First-principles data

Compound	Symmetry	System	Method	Remark	Result	observed
rhombohedral FeCr$_3$Si$_4$	R3	-	GGA-PBE	-	calculated band gap E$_g$ 0.00 eV	-
monoclinic GeSi$_3$C$_6$	Cm	-1% biaxial strain in the (001) plane	PBEsol+D3	-	DOS near E$_F$ (about ±0.2 eV) 0.168 states/eV per atom	-
rhombohedral ZrHf$_4$C$_4$O	R3m	-	GGA-PBE	-	V/N 12.6 A^3/atom	-
monoclinic ZnHg$_2$S$_3$	C2	-	PBE+D3(BJ)	-	mean first-shell distance at the S site 2.389 Å	-
tetragonal Al$_2$YLaO$_6$	P4/mmm	-	GGA-PBEsol	-	m$_e$* 0.49 m_e	-
rock-salt titanium carbide	-	at 2 GPa	GFN1-xTB (tight binding)	-	V/N 9.7 A^3/atom	TiC (Fm-3m) at ambient pressure: volume 10.13 Å³/atom (diffraction)
orthorhombic TiZrGe$_2$Se$_8$	Immm	-	GGA-PBE	-	V/N 24.7 A^3/atom	-
cubic NiCo$_3$Si$_8$	Pm$\bar{3}$m	-1% uniaxial strain along [110]	GGA-PBEsol	-	DOS near E$_F$ (about ±0.4 eV) 0.291 states/eV per atom; E$_{strain}$ 0.835 meV/atom; axial stress under uniaxial loading (tensile positive) -2.064 GPa	-
rhombohedral GaFe$_3$Mn$_3$Si	R3m	+1.5% uniaxial strain along [0001], other dimensions held	GGA-PBE	doubtful	mean distance to the closest neighbouring atom 2.431 Å; shortest Fe–neighbor distance in the first coordination shell 2.398 Å; largest Fe–ligand distance in the first coordination shell 2.897 Å	-
TmCu5Co4Sn4	I4/mcm	-	GGA-PBE	-	E$_{form}$ -0.06 eV/atom	-
cubic BiNiY	F$\bar{4}$3m	on the lattice of YPtBi	GGA-PBE	-	Voigt-Reuss-Hill Poisson ratio ν$_{VRH}$ 0.221; v$_L$ (polycrystal) 3.386 km s⁻¹; transverse wave speed c$_T$ in a polycrystalline solid 2.026 km s⁻¹; Debye temperature from elastic wave velocities 226.7 K	-
monoclinic Sn$_2$AuCu$_3$Ag$_2$	Pm	-	MACE-MPA-0 (machine-learned potential)	-	V/N 17.0 A^3/atom	-